Calculated properties

Crystal; Symmetry; Case; experimental value; Functional; Volume [Å³/atom]
Mo3Ru6Co; P3m1; -; -; PBEsol; 13.7
tetragonal C2TaZr; P4/mmm, #123; -; -; PET-MAD-S 1.6 (machine-learned potential); 12.0
ThCr2Si2-type As2BaCo2; -; (001)-layered antiferromagnetic order; -; PBE; 19.9
monoclinic silica; C2, #5; (001) plane strained biaxially by +1%; unstrained SiO2 (P3221): volume 12.56 Å³/atom (diffraction); LDA; 16.7